First-principles data

## PdBi2 (space group I4/mmm)
r2SCAN+rVV10 results
exfoliation energy: 39.4 meV/Å²
exfoliation energy per unit area without the van der Waals term: 18.9 meV/Å²

## Ti$_{5}$Sn$_{3}$ (space group P6$_{3}$/mcm)
r²SCAN results
atomic volume: 19.0 Å³ per atom
expt.: volume = 19.13 Å³/atom (diffraction)

## Tl$_{2}$PdAs$_{4}$Se$_{8}$ (space group C2/c)
HSE06 results
calculated min. direct gap: 1.28 eV
bandgap calculated with spin–orbit coupling (SOC): 0.84 eV

## Fe$_{7}$Ga$_{5}$Al$_{19}$ (space group R3)
r²SCAN results
rigidity modulus: 72 GPa
E: 184 GPa

## Ba$_{2}$HgO$_{4}$ (110) surface (space group I4/mmm)
r²SCAN results
specific surface energy: 0.45 J m⁻²

## BaLaY3Si3O13 (space group P-1)
HSE06 results
aa component of the lattice thermal conductivity tensor at room temperature (phonon Boltzmann equation, DFT-HSE06): 1.61 W/(m·K)
lattice thermal conductivity κ$_{b}$ at room temperature from HSE06 BTE calculations: 1.90 W/(m·K)
lattice thermal cond. κ$_{latt}$ ∥ c (T = 300 K, HSE06, Boltzmann eq.): 1.92 W/(m·K)
phonon mean free path at which the normalized cumulative κ$_{L}$ reaches 0.5 (BTE with HSE06, T = 300 K): 26.3 nm
Tr(κ$_{L}$)/3 of the isotope-pure crystal at room temperature from the phonon Boltzmann equation with HSE06: 1.85 W/(m·K)
4ph share of the total scattering rate of heat-carrying phonons at room temperature (HSE06 phonon BTE): 9.1 %

## HfBeGe (space group P6$_{3}$/mmc)
r2SCAN+rVV10 results
net magnetic moment μ: 0.00 μ_B/atom

## ScSbO$_{4}$ (space group Cmmm), temperature: 300
r²SCAN results
r2SCAN BTE lattice thermal conductivity along c at room temperature: 51.16 W/(m·K)

## HfIr$_{6}$InB (space group P4/nmm)
r²SCAN results
rigidity modulus: 137 GPa
E: 354 GPa

## Cu$_{3}$BeTe$_{4}$ (space group I$\bar{4}$2m)
r2SCAN+rVV10 results
bulk modulus B$_{0}$: 64 GPa

## NaCoAs (space group P4/nmm)
r²SCAN results
bulk modulus B$_{0}$: 49 GPa

## Cd2SeS (space group P-4m2), (001) surface
r²SCAN results
specific surface energy: 0.54 J m⁻²

## CrIrTeO6 (space group P42nm), (101) surface
r²SCAN results
specific surface energy: 1.18 J m⁻²

## TiNb3Te3I5 (space group Cm)
r2SCAN+rVV10 results
calculated energy gap: 0.48 eV

## Ca$_{6}$Sn$_{2}$NH (111) surface (space group Fm$\bar{3}$m)
r²SCAN results
E$_{vac}$ − E$_{VBM}$: 3.54 eV

## alpha′-Ag$_{3}$In (space group Pm$\bar{3}$m)
r2SCAN+rVV10 results
atomic volume: 18.0 Å³ per atom
expt.: volume = 17.79 Å³/atom (diffraction)

## Ag$_{3}$Ir$_{5}$S$_{9}$ (space group P$\bar{3}$1m)
r2SCAN, on the structure from HSE06, of the electrons alone, at long wavelengths results
r2SCAN refractive index: 3.601
birefringence Δn (r2SCAN): 0.186

## barium tellurite (space group P4$_{1}$)
r²SCAN results
rigidity modulus: 13 GPa
E: 33 GPa

## Sr$_{2}$LuTaN$_{4}$ (space group P2/c)
HSE06 results
calculated energy gap: 1.70 eV

## YMg$_{4}$Zr$_{3}$ (space group Im$\bar{3}$m)
r²SCAN results
remark: the magnetic order is undecided
largest local moment: 0.29 μB
magnetization: 0.00 T
modulus of the electron spin polarization P(E$_{F}$): 6 %
energetic preference for ferromagnetism over the lowest-lying alternative ordering: 13 meV per magnetic atom

## MoGeAs (space group Cm)
r²SCAN results
rigidity modulus: 103 GPa
E: 251 GPa

## aluminium sulphide (space group Cc)
r2SCAN+rVV10 results
net magnetic moment μ: 0.00 μ_B/atom

## triclinic La3NdNi2O12Ti2 (space group P-1)
r2SCAN+U results
atomic volume: 12.2 Å³ per atom

## Ge9O3N10 (space group P63)
r²SCAN results
density: 4.98 g/cm^3
energy relative to competing phases: 83 meV/atom
atomisation energy per atom: 4.57 eV atom⁻¹